Simulation summary

Ru2TaTi (P4/mmm) / DFT (PBE) / mean density of states in a window of roughly ±0.2 eV centred on E_F: 0.772 states/eV per atom / average Fermi velocity: 3.301 10⁵ m/s
zinc blende cadmium selenide (F-43m) / r2SCAN meta-GGA / volume per atom: 28.8 Å^3/atom; vs observed: CdSe (P63mc): volume 28.05 Å³/atom (diffraction)